Task: estimate the DFT-LDA result for Fe6RuIr (P-3m1) (2 + 2 superlattice).
Answer: calculated bandgap energy 0.00 eV

In the lab, GeO2 (rutile, P42/mnm) shows a band gap of 4.6 eV (single crystal, spectroscopic ellipsometry).
Q: What does HSE06 hybrid DFT give for alpha-cristobalite germania (P4_12_12, tetragonal)?
A: The calculated bandgap energy is 5.55 eV.

Q: What does mBEEF give for orthorhombic RbO (Cmce, orthorhombic)?
A: The calculated bandgap energy is 2.62 eV.

Q: What does DFT (PBEsol) give for tetragonal Mg2STe (I-42d, tetragonal)?
A: The calculated bandgap energy is 2.39 eV.

Q: What does HSE06 hybrid DFT give for monoclinic Sn3Pb3S2Te4 (Pm, monoclinic)?
A: The calculated bandgap energy is 0.32 eV.

Task: estimate the DFT (PBEsol) result for Zr4CoPt (I422).
Answer: calculated bandgap energy 0.00 eV

Task: estimate the DD-r2SCANH result for monoclinic Sr2MgZnP2F2 (P2_1/m, monoclinic) (2 + 2 superlattice).
Answer: calculated bandgap energy 2.74 eV

Task: estimate the DFT (PBEsol) result for MoSi2-type Ti2Zn.
Answer: calculated bandgap energy 0.00 eV

Q: What does HISS give for a freestanding sheet of germanium phosphide (two layers, parallel, P over a deeper P)?
A: The calculated bandgap energy is 1.74 eV.

Task: estimate the rMS-RPBEl result for orthorhombic Cu4NiAg (Amm2, orthorhombic).
Answer: calculated bandgap energy 0.00 eV

Task: estimate the HSE06 hybrid DFT result for monoclinic Ba2CaMgCd2Sb2As2 (Cm, monoclinic).
Answer: calculated bandgap energy 0.83 eV

Task: estimate the r2SCAN meta-GGA result for tetragonal TaTi (P4/mmm, tetragonal) (3 + 3 superlattice).
Answer: calculated bandgap energy 0.00 eV